PbSn4Se5 (lead tin selenide) in I4/mmm by GGA-PBEsol => unit-cell edge length a 4.226 Å, c-axis lattice parameter 29.90 Å, calculated density 6.697 g/cm3, mean nearest-neighbour (NN) spacing 2.964 Å, shortest bond length from Se to its first coordination sphere 2.949 Å, first-shell Se bond distance (max.) 3.048 Å
chromium(II) chloride in Pnn2 by LDA => unit-cell edge length a 5.664 Å, lattice parameter b 6.055 Å, c-axis lattice parameter 3.349 Å, calculated density 3.554 g/cm3, mean nearest-neighbour (NN) spacing 2.326 Å; vs lab value: CrCl2 (Pnnm): density = 2.88 g/cm³ (298 K)
wurtzite gallium arsenide, -0.8% [1-100] uniaxial strain by GGA-PBEsol => unit-cell edge length a 3.989 Å, c-axis lattice parameter 6.617 Å, calculated density 5.240 g/cm3, mean nearest-neighbour (NN) spacing 2.452 Å, shortest bond length from As to its first coordination sphere 2.452 Å, first-shell As bond distance (max.) 2.471 Å; vs lab value: unstrained GaAs (P63mc): a = 3.989, c = 6.564 Å (powder); unstrained GaAs (zincblende, F-43m): density = 5.316 g/cm³ (300 K)
Ti2TaRu3 in P4/mmm by GGA-PBE => unit-cell edge length a 3.104 Å, c-axis lattice parameter 9.372 Å, calculated density 10.67 g/cm3, mean nearest-neighbour (NN) spacing 2.684 Å